Computed values

## Se (selenium) (space group C2/m)
DFT-PBE results
remark: doubtful
DOS near EF (about ±0.2 eV): 0.192 states/eV per atom

## β-H2CoO2, (0001) biaxial strain, ε∥ = +1.6%, ε⊥ = 0
r2SCAN+rVV10 results
average distance from each atom to its closest neighbor: 1.195 Å
shortest O–neighbor distance in the first coordination shell: 0.969 Å
longest O bond length in the first coordination shell: 0.969 Å

## zinc-blende GaN (space group F-43m), -1.2% biaxial strain in the (001) plane
CHGNet 0.3.0 (machine-learned potential) results
average volume per atom: 12 Å^3/atom
measured: unstrained GaN (P63mc): volume 11.52 Å³/atom (diffraction)

## Hf3Nb3CN5 (space group P4mm)
DFT-PBEsol results
E_f: -1.5 eV atom⁻¹

## NaCl-type hafnium carbide
DFT-PBE results
average volume per atom: 13 Å^3/atom

## BiO2 (bismuth dioxide) (space group P42/mnm), Imma symmetry before relaxation
MACE-MPA-0 (machine-learned potential) results
energy difference ΔE with respect to the fluorite structure: -81.72 meV/atom

## NaAgO (space group P-42m), on the lattice of InAgO
DFT-PBE results
calculated direct band gap: 0.572 eV

## Al2CO (space group P-6m2), at 3 GPa
DFT-PBEsol results
unit cell dimension a: 3.433 Å
lattice constant c: 4.050 Å
D_calc: 3.294 g/cm^3
average distance from each atom to its closest neighbor: 1.982 Å
shortest Al–neighbor distance in the first coordination shell: 1.982 Å
longest Al bond length in the first coordination shell: 2.025 Å
measured: Al2CO (wurtzite, P63mc) at ambient pressure: density 3.09 g/cm³ (X-ray density)

## spherocobaltite (cobalt carbonate), +3% uniaxial deformation along [0001]
DFT-PBE results
remark: without LO-TO splitting
highest phonon wavenumber at q = 0 (without LO–TO splitting): 1334 cm⁻¹

## CdHg2Se3 (space group Cm)
Stillinger-Weber (force field) results
remark: without LO-TO splitting
highest phonon wavenumber at q = 0 (without LO–TO splitting): 241 cm⁻¹

## TiTaCo6 (space group P4/mmm), -1% uniaxial strain along [100]
PET-OMat-S (machine-learned potential) results
energy relative to the unstrained structure: 0.630 meV/atom
uniaxial stress (tension positive): -1.680 GPa

## GaPO4 (gallium phosphate) (space group Pnma)
DFT (LDA) results
effective mass of electrons: 0.44 m0

## Na4Mn4PAs3 (space group P4mm)
DFT-r2SCAN results
maximum spin magnetic moment on a single atom: 3.804 μB

## CdScInO4 (space group R3m), +3% uniaxial strain along [0001]
SevenNet-0 (machine-learned potential) results
average volume per atom: 14 Å^3/atom

## SnTe (space group R3m)
PET-OMAD-S (machine-learned potential) results
remark: without LO-TO splitting
highest phonon wavenumber at q = 0 (without LO–TO splitting): 31 cm⁻¹
measured: SnTe (rock salt, Fm-3m): zone-centre TO phonon 3.2 meV (4 K)

## 2H-tungsten disulfide
DFT-HSE06 results
calculated VBM–CBM gap: 1.5 eV
measured: band gap 1.32 eV (indirect, bulk)

## PTaBr8 (space group P2/m)
PBE+D3(BJ) results
average distance from the P site to its 6 nearest neighbors: 2.611 Å

## tetragonal LaOBiS2
PET-MAD-S 1.6+D3(BJ) (machine-learned potential) results
remark: without LO-TO splitting
highest phonon wavenumber at q = 0 (without LO–TO splitting): 498 cm⁻¹

## AuCu2Sn3 (space group Cm)
DFT-r2SCAN results
shortest Cu–neighbor distance in the first coordination shell: 2.499 Å
longest Cu bond length in the first coordination shell: 2.894 Å

## rutile iron(II) fluoride, (001) biaxial strain, ε = +2%
DFT-HSE06 results
magnetic moment: 0.0 μB/atom
measured: FeF2 (amorphous): saturation moment per atom 1.3 μB (film, approximate; saturated at high field, below 21 K, magnetization)

## SnCdBi4Te8, two-dimensional (2D) nanosheet
HSE06@PBE results
calculated VBM–CBM gap: 0.6 eV

## alpha-PbF2 (space group Pnma)
DFT-r2SCAN results
lowest optical phonon frequency at Γ (imaginary shown as negative): 23.90 cm⁻¹
relative permittivity εr (electronic contribution, averaged over directions): 3.434
directionally averaged long-wavelength refractive index: 1.853
measured: refractive index 1.847 (9-coordinated Pb, at 589 nm, mean over crystal directions if anisotropic); PbF2 (phase not stated): electronic permittivity 3.08

## Hf2TiSiO8 (space group I-4m2), [110]–[001] shear strain: +2.4%
DFT-PBEsol results
calculated direct band gap: 3.753 eV

## Ti3Nb (space group Amm2)
MS2 results
remark: doubtful: it includes the strain energy of another functional's geometry
E − E(Pm-3m): -29.83 meV/atom

## Sn6C5Ge (space group R3)
DFT (LDA) results
remark: doubtful: it includes the strain energy of another functional's geometry
E_f: 0.8 eV atom⁻¹

## InS (indium monosulfide), two-dimensional (2D) nanosheet, at the lattice parameters of InSe
DFT-PBEsol results
average distance from each atom to its closest neighbor: 2.556 Å
vertical height h between the lowest and highest atoms: 4.984 Å
average distance from the S site to its 3 nearest neighbors: 2.556 Å

## AlIn3O6 (space group R-3)
DFT-PBE results
remark: doubtful: it includes the strain energy of another functional's geometry
E_f: -1.8 eV atom⁻¹

## WTaSi2 (space group Pmc21)
DFT-r2SCAN results
DOS near EF (about ±0.2 eV): 0.543 states/eV per atom

## CuAu-I ordered InGaAs2
MACE-MPA-0 (machine-learned potential) results
GH: 24.60 GPa
polycrystalline Young's modulus (Hill): 64.32 GPa
C11: 93.86 GPa
C12: 23.28 GPa
C13: 47.08 GPa
C33: 79.25 GPa

## TaNbN2 (space group C2), -3.6% [100] uniaxial strain, lateral dimensions fixed
PET-OMat-S (machine-learned potential) results
energy relative to the unstrained structure: 30.51 meV/atom
uniaxial stress (tension positive): -26.22 GPa

## Al3P2As (space group P3m1)
MS2 results
calculated direct band gap: 2.876 eV

## Ca2TlTaO6 (space group P4/mmm)
DFT-PBE results
E_f: -2.1 eV atom⁻¹